CuPt-type In0.5Ga0.5P, +1.5% uniaxial strain along [0001] / GFN1-xTB (tight binding) / volume per atom 24.3 Å^3/atom
trigonal ordered In0.25Ga0.75Te0.5Se0.5 (space group P3m1), -2.4% biaxial strain in the (0001) plane / PBE+D4 / volume per atom 27.2 Å^3/atom
FeCuB8 (space group C2/m) / PBE / volume per atom 7.9 Å^3/atom
trigonal ordered MoSe1.5Te0.5 (space group P3m1), -1.5% biaxial strain in the (0001) plane / PBE+D3(BJ) / volume per atom 20.3 Å^3/atom
Al2PAs (space group R-3m) / LDA / volume per atom 16.7 Å^3/atom
hexagonal CoMoSi (space group P-62m), at 3 GPa / PBEsol / volume per atom 12.4 Å^3/atom
14H-SiC / GFN1-xTB (tight binding) / volume per atom 11.3 Å^3/atom; vs observed: volume = 10.35 Å³/atom (diffraction)
trigonal GaAl2N3 (space group P3m1), +1% biaxial strain in the (0001) plane / PET-MAD-S 1.6 (machine-learned potential) / volume per atom 10.9 Å^3/atom
Ba2CuTe3 (space group P-6) / PW91 / volume per atom 49.0 Å^3/atom
hexagonal ordered FeSn0.5Si0.5 (space group P-6m2), at 3 GPa / PBE / volume per atom 14.8 Å^3/atom
alpha-Ta5Si3 (space group I4/mcm), -0.8% biaxial strain in the (001) plane / r2SCAN / volume per atom 15.7 Å^3/atom; vs observed: unstrained Ta5Si3 (I4/mcm): volume = 15.76 Å³/atom (diffraction)
monoclinic HfNb (space group P2_1/m) / PBE / volume per atom 20.1 Å^3/atom